* V$_{4}$GaSi [P4/mmm, #123]: DFT-PBEsol V/N 13.1 Å³/atom
* K2Ni4Te3Se [Amm2]: SevenNet-0 (machine-learned potential) V/N 24.8 Å³/atom
* Zr$_{3}$Ir$_{2}$PdAl$_{3}$ [P$\bar{6}$2m, #189]: DFT-r2SCAN V/N 17.4 Å³/atom
* LaAlGeO₅ [C2/c]: PBEsol+D3 V/N 11.8 Å³/atom
* BaPb$_{3}$Ti$_{2}$Nb$_{2}$O$_{12}$ [I4mm, #107]: DFT-r2SCAN V/N 13.0 Å³/atom
* ErMn$_{2}$Ge$_{2}$ [I4/mmm, #139]: DFT-r2SCAN (remark: doubtful) V/N 18.5 Å³/atom
* Sr$_{2}$IrBiO$_{6}$ [P$\bar{1}$, #2]: HSEsol (remark: not the ground state; doubtful) V/N 14.0 Å³/atom
* La$_{2}$CoAuC [P4/mmm, #123]: mBEEF V/N 20.6 Å³/atom
* MnCoPd$_{2}$Ni$_{8}$ [P$\bar{1}$, #2]: SevenNet-l3i5 (machine-learned potential) V/N 11.8 Å³/atom
* Ta$_{2}$AgAl$_{3}$ [P6$_{3}$/mmc, #194]: DFT-r2SCAN V/N 15.8 Å³/atom
* Ni4Zn [R-3m]: MACE-MPA-0 (machine-learned potential) V/N 11.4 Å³/atom
* H$_{2}$P$_{2}$ZrO$_{6}$ [P$\bar{3}$, #147]: rVV10 V/N 12.7 Å³/atom [lab value: H2P2ZrO6 (P-3m1): volume 12.89 Å³/atom (diffraction)]
* Zr$_{8}$N$_{3}$O$_{2}$ [C2/m, #12]: DFT-PBEsol V/N 14.5 Å³/atom
* V$_{2}$W$_{5}$ [C2/m, #12]: DFT-r2SCAN V/N 15.1 Å³/atom
* Ta$_{8}$Co$_{3}$NiAl$_{12}$ [R$\bar{3}$m, #166]: MACE-MPA-0 (machine-learned potential) V/N 14.8 Å³/atom
* BiSb$_{3}$S$_{2}$Se$_{2}$Te$_{2}$ [Pm, #6]: r²SCAN+D3(BJ) V/N 29.1 Å³/atom
* RuIr$_{4}$ [I4/m, #87]: r²SCAN+rVV10 V/N 13.9 Å³/atom
* MgTaGe [P4/nmm, #129]: DFT-PBEsol V/N 18.3 Å³/atom
* Fe$_{4}$Pt$_{3}$Ni$_{2}$ [C2/m, #12]: PET-OMat-S (machine-learned potential) V/N 13.1 Å³/atom
* Mo$_{3}$PtSe$_{2}$S$_{2}$Te$_{4}$ [Cm, #8]: DFT-PBEsol V/N 22.1 Å³/atom
* ThZrTiO$_{6}$ [Cm, #8]: SevenNet-0 (machine-learned potential) V/N 14.2 Å³/atom
* BaMnIrAs$_{2}$ [I$\bar{4}$m2, #119]: SevenNet-0 (machine-learned potential) (remark: not the ground state) V/N 21.9 Å³/atom
* Sn$_{2}$PbTeO$_{4}$Br$_{2}$ [Amm2, #38]: MACE-MPA-0 (machine-learned potential) V/N 20.5 Å³/atom
* FeCoNi [Pnma]: MEAM (force field) V/N 11.4 Å³/atom
* In$_{5}$GaSe$_{3}$S$_{3}$ [Cm, #8]: r²SCAN+D3(BJ)-ATM V/N 27.4 Å³/atom
* ordered In₀.₂Ga₀.₂Al₀.₆As [Cm]: DFT-HSE06 V/N 23.9 Å³/atom
* ZrTi$_{3}$Ge$_{2}$ [Fmm2, #42]: MS-PBEl V/N 17.2 Å³/atom
* Hf$_{3}$SiO$_{8}$ [Immm, #71]: DFT-PBEsol V/N 11.2 Å³/atom
* La$_{6}$In$_{2}$N [Fm$\bar{3}$m, #225]: DFT-PBEsol V/N 28.6 Å³/atom
* Ba$_{2}$CuO$_{4}$ [I4/mmm, #139]: WC V/N 14.7 Å³/atom
* Sn$_{2}$Se$_{3}$Te [Pmn2$_{1}$, #31]: r²SCAN+D3(BJ)-ATM V/N 28.1 Å³/atom
* Sc$_{2}$IrCoGa$_{4}$ [Amm2, #38]: DFT-PBEsol V/N 15.8 Å³/atom